Calculated properties

Compound & Space group & Case & Method & Average volume per atom [Å³ per atom] & experiment \\
\hline
chalcopyrite CdSnAs$_2$ & #122 & -0.75% (110) biaxial strain & DFT-PBEsol & 27.8 & - \\
Li3PO4 & P-43m & - & DFT-PBEsol & 9.6 & Li3PO4 (Pnma): volume = 9.89 Å³/atom (diffraction) \\
CdCo$_2$AsP & #107 & - & MACE-MPA-0 (machine-learned potential) & 14.8 & - \\
HgMg$_7$S$_6$Se$_2$ & #156 & - & DFT-r2SCAN & 23.9 & - \\
Sr2ZrTiO6 & P4/mmm & - & AM05+U & 13.2 & - \\
Sc$_5$Ag$_4$Zn & #123 & - & MACE-MPA-0 (machine-learned potential) & 20.1 & - \\
Co$_5$Ge & #65 & - & DFT-PBEsol & 10.7 & - \\
LaAuGa6 & P4/mmm & -3% biaxial strain in the (001) plane & DFT-PBEsol & 19.0 & - \\
YRu & #221 & - & DFT-HSE06 & 19.4 & - \\
Sr$_6$TaSe$_8$ & #225 & - & DFT-r2SCAN & 31.4 & - \\
HgCd$_3$Se$_2$Te$_2$ & #160 & -1% (10$\bar{1}$0) biaxial strain & PET-OMAD-S (machine-learned potential) & 31.0 & - \\
C$_{26}$H$_{16}$ & #2 & at a pressure of 1 GPa & DFT (LDA) & 7.8 & C26H16 (P-1) at ambient pressure: volume = 9.28 Å³/atom (123 K, diffraction) \\
Te$_2$I & #12 & - & r2SCAN+D3(BJ) & 38.7 & Te2I (Pnma): volume = 35.98 Å³/atom (diffraction) \\
SrB$_2$O$_3$F$_2$ & #157 & - & DFT-HSE06 & 10.0 & - \\
Ni6Al5Ga & Cmmm & - & DFT-PBEsol & 11.7 & - \\
Mn3Ga5 & Pmmm & - & DFT-r2SCAN & 14.7 & - \\